Mo₃Nb₂Ta(010) (Amm2, orthorhombic), 4.8 Å film
functional: r2SCAN+SOC
remark: doubtful: it includes the strain energy of another functional's geometry
γ_surf: 3.11 J m-2

Rh₃Ru₁₁ (P3m1, trigonal), Cu replacing Rh (site 2 of 3), 11.1% Cu
functional: DFT (r2SCAN)
remark: doubtful: the differences between the cells may be largely numerical noise or rounding
mean density of states in a window of roughly ±0.4 eV centred on EF: 0.919 states/eV per atom

Sc3Ni8In (R3m), Ga substituting for In, 1 in 4
functional: SevenNet-l3i5 (machine-learned potential)
substitution energy: -0.23 eV

Ni3Al8 (C2/m), Au substituting for Ni (next to 12 Al), 1 in 9
functional: DFT (r2SCAN)
mean density of states in a window of roughly ±0.4 eV centred on EF: 0.451 states/eV per atom

Al₃Co₃Li₃NbTa₂ (Imm2, orthorhombic)
functional: hybrid DFT (HSE06)
bulk modulus B: 168 GPa

Hf₂N₃Sc(101̄0) (P3̄m1, trigonal), 13.7 Å film
functional: DFT (r2SCAN)
average distance from each atom to its closest neighbor: 2.153 Å
distance between the top and bottom atomic planes of the slab: 12.63 Å
shortest interatomic distance d_min: 1.952 Å

CuFeHf₂ (P4/mmm, tetragonal)
functional: DFT (PBEsol)
polycrystalline longitudinal sound velocity: 4.104 km/s
transverse elastic wave velocity in the polycrystal: 1.862 km/s
elastic Debye temperature θD: 249.9 K

IrO₄Rb₃ (I4/mmm, tetragonal), Pt replacing Ir, 1 in 4
functional: DFT (PBEsol)
remark: doubtful: the cells may be in different spin or electronic states, so their differences needn't come from the stated change
M_tot per cell: 3 μ_B

Ge₄Mo₂V₃Zr (Amm2, orthorhombic)
functional: DFT (r2SCAN)
formation energy per atom: -0.27 eV/atom

TiPtSi (Pnma)
functional: DFT (r2SCAN)
unit cell dimension a: 6.352 Å
b: 3.792 Å
lattice constant c: 7.346 Å
experimental value: a = 6.335, b = 3.801, c = 7.336 Å (powder XRD, on the paper's own axes)

LaPSY (R3m, rhombohedral)
functional: DFT (LDA)
remark: doubtful: it includes the strain energy of another functional's geometry
formation energy per atom: -2.00 eV/atom

Sr2ZnO2I2 (C2/m), S substituting for I, 1 in 12
functional: DFT (PBEsol)
M_tot per cell: 1 μ_B
largest on-site spin moment: 0.413 μ_B

Bi₂O₆U(101̄0) (P3̄m1, trigonal), 10.0 Å film
functional: DFT (PBEsol)
ionisation energy: 6.13 eV

AuCu₂Pd₅ (I4/mmm, tetragonal), Ni replacing Cu, 1 in 8
functional: DFT (PBEsol)
mean density of states in a window of roughly ±0.4 eV centred on EF: 1.024 states/eV per atom
DOS spin polarization near EF: -4.75 %
largest on-site spin moment: 0.370 μ_B

Au₃S₃SeTa (R3m, rhombohedral)
functional: rSCAN
remark: doubtful: it includes the strain energy of another functional's geometry
formation energy per atom: -0.40 eV/atom

AgSbTe₂ (C2/m, monoclinic)
functional: DFT (r2SCAN)
formation energy per atom: -0.10 eV/atom
experimental value: AgSbTe2 (Fm-3m): formation enthalpy = -44.5 kJ/mol (298 K, EMF)

InSe₄Sn₂(110) (I4̄2d, tetragonal), 3.5 Å film
functional: DFT (PBEsol)
remark: doubtful
work function Φ: 4.98 eV

Ga₆Sn (P4/nbm, tetragonal)
functional: DFT (PBEsol)
formation energy per atom: 0.02 eV/atom

InPt₉Ti₂ (P4/mmm, tetragonal), Mo replacing Ti, 1 in 4
functional: TM
mean density of states in a window of roughly ±0.4 eV centred on EF: 0.530 states/eV per atom
DOS spin polarization near EF: 6.95 %
M_tot per cell: 0.655 μ_B
largest on-site spin moment: 0.468 μ_B

Se₂Te₄W₃ (P3m1, trigonal)
functional: DD-RSH-CAM
calculated width of the largest electronic gap close to EF: 0.580 eV
calculated electronic gap between occupied and empty levels: 0.580 eV

Al₂As₂InSb(100) (I4̄m2, tetragonal), 8.5 Å film
functional: hybrid DFT (HSE06)
calculated energy gap: 1.45 eV

Sr2Sn3O8 (C2/m)
functional: DFT (PBEsol)
lowest q = 0 optical phonon frequency ν_opt (minus sign if imaginary): 109.1 cm-1

STa₄Te₇ (Pm, monoclinic)
functional: DFT (LDA)
remark: doubtful: it includes the strain energy of another functional's geometry
mixing enthalpy with respect to R3m TaS₂ and R3m TaTe₂: -5.288 meV atom⁻¹

AlGe₂MgY (P3m1, trigonal)
functional: PET-OMat-S (machine-learned potential)
formation energy per atom: -0.48 eV/atom